## AlGa2O6Sc in P1, #1
PBEsol results
formation energy: -2.58 eV/atom

## AsIn2N in P4/mmm, #123
PET-OMAD-S (machine-learned potential) results
energy of mixing from InN and InAs in the Fm-3m structure: 448.8 meV/atom

## MnP-type nickel monosilicide(100) in Pnma, #62, 5.1 Å thin film
RPBE results
density of states within about 0.2 eV of the Fermi level: 0.756 states/eV per atom

## LaYO3 in P3m1, neutral O interstitial, 30-atom cell
PW91 results
calculated widest gap near the Fermi level: 3.819 eV
calculated gap between filled and empty levels: 3.819 eV

## 4H(b)-tantalum diselenide, two-dimensional (2D) nanosheet, number of layers: 3
r2SCAN results
density of states within about 0.2 eV of the Fermi level: 0.551 states/eV per atom

## AgAuNi2(010) in C2/m, #12, 4.2 Å thin film
PET-OMat-S (machine-learned potential) results
surface energy: 1.28 J/m2

## CGe2Si3 in Cm, #8, neutral missing Si atom (next to 1 C), 30-atom supercell
PBEsol results
density of states within about 0.4 eV of the Fermi level: 0.191 states/eV per atom

## AlGaO3 in R-3, #148, Sn dopant on a Ga site, substitution level 1/8
AM05 results
calculated widest gap near the Fermi level: 2.943 eV
calculated gap between filled and empty levels: 0.000 eV
expt.: AlGaO3 (alloy, R-3c): band gap 6.45 eV (film, XPS energy-loss onset)

## GaO3Y in R3c, #161
PBE results
formation energy: -2.64 eV/atom

## 3C-germanium carbide, P dopant on a C site, x_P = 6.25%
HSEsol results
remark: doubtful
net spin moment of the cell: 0.250 μB
largest spin moment on one atom: 0.010 μB

## LaNb2O8Sc in C2, #5
PBEsol results
remark: doubtful: it includes the strain energy of another functional's geometry
formation energy: -3.10 eV/atom

## TaW in Ama2, #40
MS2 results
remark: doubtful: it includes the strain energy of another functional's geometry
formation energy: 0.10 eV/atom

## GeSiTi(001) in C2/c, #15, 10.8 Å thin film
r2SCAN+rVV10 results
density of states within about 0.2 eV of the Fermi level: 0.602 states/eV per atom

## ordered Sn0.5Ge0.5O2 in Cmmm, #65
PBE+D3 results
remark: doubtful: it includes the strain energy of another functional's geometry
formation energy: -1.64 eV/atom

## orthorhombic arsenic, two-dimensional (2D) nanosheet, number of layers: 3
LDA results
remark: doubtful
work function: 4.28 eV
expt.: As (R-3m): work function 3.75 eV (photoelectric)

## CGeSi6(010) in Cm, #8, 9.3 Å thin film
PBE results
mean distance to the nearest neighbour: 2.125 Å
distance between the film's outermost nuclei: 8.367 Å
shortest distance between two atoms: 1.802 Å

## CdK2Se4Si(100) in I-4, #82, 11.3 Å thin film
PBE results
electron affinity: 3.53 eV

## orthorhombic perovskite SZO(001) in Pnma, #62, 11.5 Å thin film
PBE results
electron affinity: 1.67 eV

## Ge3O8Zr in Pmmm, #47, neutral missing Ge atom (site 3 of 3), 36-atom supercell
PBE results
remark: doubtful: the moment doesn't fit the electron count, so bands are partly filled on this k-mesh
net spin moment of the cell: 3.864 μB
largest spin moment on one atom: 0.621 μB

## ordered MnSb0.75As0.25 in P-6m2, #187
PET-OMat-S (machine-learned potential) results
remark: doubtful: the cell and its end members may not have kept one structure
energy of mixing from MnSb and MnAs in the P63/mmc structure: 27.19 meV/atom

## Hf2PtSe10Sn2 in P3m1, #156, Cl dopant on a Se site (site 3 of 10), x_Cl = 10%
PBE results
calculated gap between filled and empty levels: 0.000 eV

## C2SiW(11-20) in P3m1, #156, 9.3 Å thin film
r2SCAN results
work function: 4.59 eV

## S4SnZr in P3m1, #156, N dopant on a S site (site 3 of 8), substitution level 1/24
LDA results
remark: doubtful: it includes the strain energy of another functional's geometry
substitution energy: 2.70 eV

## Ca3Hf3Sn2C2 in P-4m2, Ta substituting for Hf (site 1 of 2), 16.7% Ta
r2SCAN results
lattice constant a: 4.677 Å
lattice constant c: 9.362 Å
change in volume per atom: -0.869 %

## Br5Cs4HfI7Zr in P1, #1
PBEsol results
mean distance from Br to its nearest neighbour: 2.595 Å

## PbSSnTe(11-20) in R3m, #160, 4.3 Å thin film
PBEsol results
electron affinity: 3.51 eV

## bismuth oxyselenide(101) in I4/mmm, #139, 11.1 Å thin film
PBE0@PBE results
calculated band gap: 2.77 eV

## Cd2HgMg2Te5 in C2, #5
vdW-DF-cx results
mean electron effective mass: 0.10 m_e

## α-zirconium monosilicide(100) in Pnma, #62, 6.9 Å thin film
r2SCAN results
remark: doubtful: it includes the strain energy of another functional's geometry
surface energy: 2.45 J/m2

## anatase hafnia(100) in I4_1/amd, #141, 8.0 Å thin film
r2SCAN results
mean distance to the nearest neighbour: 1.981 Å
distance between the film's outermost nuclei: 6.210 Å
shortest distance between two atoms: 1.925 Å

## BiS4Sc3Se2, two-dimensional (2D) nanosheet
PBE results
formation energy: -1.42 eV/atom

## Co3FeNi2P4 in Pm
PBEsol results
net magnetic moment: 0.06 μB/atom